{"formula": "tetragonal SrSbI", "sg": "P4/nmm", "xc": "r2SCAN", "volume [Å³ per atom]": 35}
{"formula": "cubic perovskite RbVF3", "xc": "r2SCAN", "volume [Å³ per atom]": 15, "experiment": "volume 14.63 Å³/atom (diffraction)"}
{"formula": "alpha-rubidium tetrafluoroaluminate", "sg": "P4/mbm", "xc": "HSE06", "volume [Å³ per atom]": 14, "experiment": "volume 13.75 Å³/atom (diffraction)"}
{"formula": "GdNiAl4", "sg": "Cmcm", "xc": "r2SCAN", "volume [Å³ per atom]": 17}
{"formula": "CaRu2P2", "sg": "I4/mmm", "xc": "PBEsol", "volume [Å³ per atom]": 16}
{"formula": "triclinic CrSiF6", "sg": "P-1", "xc": "r2SCAN+rVV10", "volume [Å³ per atom]": 11}
{"formula": "rhombohedral TlLuTe2", "sg": "R3m", "xc": "r2SCAN+rVV10", "volume [Å³ per atom]": 33}
{"formula": "orthorhombic Gd6FeCuCd", "sg": "Immm", "xc": "r2SCAN", "volume [Å³ per atom]": 27}
{"formula": "Rb2Lu3AsS4", "sg": "R-3m", "xc": "r2SCAN", "volume [Å³ per atom]": 26}
{"formula": "CuNiF5", "sg": "C2/c", "xc": "r2SCAN+U", "volume [Å³ per atom]": 12}
{"formula": "BaGdMo2O6", "sg": "P21", "xc": "r2SCAN+U", "volume [Å³ per atom]": 13}
{"formula": "NaBaVO4", "sg": "P3m1", "xc": "r2SCAN", "volume [Å³ per atom]": 15}
{"formula": "Lu3O4I", "sg": "P4/mmm", "xc": "r2SCAN", "volume [Å³ per atom]": 17}
{"formula": "hexagonal AgBi3S5", "sg": "P63/mcm", "xc": "r2SCAN+D4", "volume [Å³ per atom]": 22, "experiment": "AgBi3S5 (C2/m): volume 24.46 Å³/atom (diffraction)"}
{"formula": "trigonal ScCrS2", "sg": "P-3m1", "xc": "r2SCAN", "volume [Å³ per atom]": 17}
{"formula": "LuPb3", "sg": "Pm-3m", "xc": "r2SCAN", "volume [Å³ per atom]": 28}
{"formula": "tetragonal Sr7Fe2O11", "sg": "I4/mmm", "xc": "r2SCAN", "volume [Å³ per atom]": 14}
{"formula": "tetragonal Ba2Pd3O4Cl2", "sg": "I4/mmm", "xc": "r2SCAN", "volume [Å³ per atom]": 21}
{"formula": "orthorhombic LuMnGe", "sg": "Pnma", "xc": "r2SCAN", "volume [Å³ per atom]": 19}
{"formula": "orthorhombic SrScO2F", "sg": "Cmcm", "xc": "r2SCAN+rVV10", "volume [Å³ per atom]": 13}
{"formula": "rhombohedral Sr2FeRuO6", "sg": "R-3", "xc": "r2SCAN+U", "volume [Å³ per atom]": 12}
{"formula": "monoclinic RuPS", "sg": "P21/c", "xc": "r2SCAN", "volume [Å³ per atom]": 15}
{"formula": "hexagonal BaSrI4", "sg": "P-6", "xc": "r2SCAN+rVV10", "volume [Å³ per atom]": 39}
{"formula": "orthorhombic Ca2ZnAs2", "sg": "Cmc21", "xc": "r2SCAN", "volume [Å³ per atom]": 24}